Benchmark for AgMnO2 (C2/m)

Band gap. In the lab it is 1.43 eV (powder, indirect optical transition). Calculations give 0.55 eV with DFT (PBE), 0.88 eV with DFT (r2SCAN), 2.40 eV with hybrid DFT (HSE06), 1.14 eV with r2SCAN+U and 1.09 eV with r2SCAN+U+rVV10.